- tetragonal BeO (I4/m): LDA mean atomic volume 7.8 Å3/atom [experimental value: BeO (P63mc): volume = 6.90 Å³/atom (diffraction)]
- rhombohedral As2LaTi (R-3m): optB88-vdW mean atomic volume 22.8 Å3/atom
- tetragonal SnTiZr2 (P4/mmm): r²SCAN mean atomic volume 20.8 Å3/atom
- rhombohedral Ga2LiSc (R-3m): GGA-PBEsol mean atomic volume 17.1 Å3/atom
- KLiZnS2 (I-4m2): HSE06 mean atomic volume 20.9 Å3/atom
- TiNiSi4 (P4/mmm), -0.8% biaxial strain in the (100) plane: SCAN+rVV10 mean atomic volume 14.3 Å3/atom
- KRhF6 (R-3): SevenNet-0 (machine-learned potential) mean atomic volume 15.7 Å3/atom
- tetragonal CMn2 (I4/mcm): r²SCAN mean atomic volume 9.4 Å3/atom
- trigonal Ge2Se5Sn4Te (P3m1), ε_biax = -0.5% in the (11-20) plane: TPSS mean atomic volume 26.6 Å3/atom
- orthorhombic Ir3Mg (Imm2), ε_biax = -1.5% in the (001) plane: HSE06 mean atomic volume 13.9 Å3/atom
- Mg2Ga3AlO8 (R3m), -0.75% biaxial strain in the (0001) plane: GGA-PBEsol mean atomic volume 10.0 Å3/atom
- orthorhombic PdTa4 (Fmmm): GGA-PBEsol mean atomic volume 17.0 Å3/atom
- monoclinic CuRhTe4 (P2/m): r²SCAN mean atomic volume 25.8 Å3/atom
- V2TiSiC4 (P3m1), +0.75% uniaxial strain along [0001]: LDA mean atomic volume 11.1 Å3/atom
- ilmenite-type CaO3Pb: GGA-PBEsol mean atomic volume 14.4 Å3/atom
- rhombohedral BeMn3Se4 (R3m): r²SCAN (remark: not the ground state) mean atomic volume 23.6 Å3/atom
- monoclinic CdHgMg2Te4 (Pm): r²SCAN mean atomic volume 34.8 Å3/atom
- rhombohedral Mg2STe (R3m): HSE06 mean atomic volume 27.8 Å3/atom
- AgCu2PS4 (Pmn21): r²SCAN mean atomic volume 18.5 Å3/atom
- LiO2Cl (Cmcm): PET-OMat-S+D3(BJ) (machine-learned potential) mean atomic volume 13.4 Å3/atom [experimental value: LiO2Cl (P42/ncm): volume = 14.35 Å³/atom (293 K, diffraction)]
- orthorhombic Al4BaS4Se4Sr (C222), at 4 gigapascals: PET-OMAD-S (machine-learned potential) mean atomic volume 23.3 Å3/atom
- tetragonal GeNiSn2Sr (I4mm): r²SCAN mean atomic volume 22.6 Å3/atom
- triclinic Pd2PtS4SeTe (P1): r2SCAN+D3(BJ) mean atomic volume 19.1 Å3/atom
- tetragonal AsZr2 (I4/mmm): PET-OMAD-S (machine-learned potential) mean atomic volume 19.2 Å3/atom
- tetragonal AgCsH3 (I4/mmm): r²SCAN mean atomic volume 18.6 Å3/atom
- chalcopyrite AgInSe2 (I-42d): MS-PBEl mean atomic volume 28.5 Å3/atom [experimental value: volume = 27.27 Å³/atom (diffraction)]
- HfTiZr6Pd4 (I4mm): HSE06 mean atomic volume 19.4 Å3/atom
- trigonal AsBGa3N3 (P3m1): r2SCAN+SOC mean atomic volume 12.0 Å3/atom
- monoclinic Br3Cd2Cl3 (C2), at 1.5 gigapascals: optB88-vdW mean atomic volume 27.6 Å3/atom
- B1 PbSe, uniaxial [111] strain of -2.4%: PET-OMAD-S (machine-learned potential) mean atomic volume 28.3 Å3/atom [experimental value: unstrained PbSe (Fm-3m): volume = 28.45 Å³/atom (120 K, diffraction)]
- rhombohedral Cr2MnO6Sn (R3): r²SCAN mean atomic volume 10.7 Å3/atom
- SrMg2Ti2O7 (Imm2), at 8 GPa: r2SCAN+rVV10 mean atomic volume 10.5 Å3/atom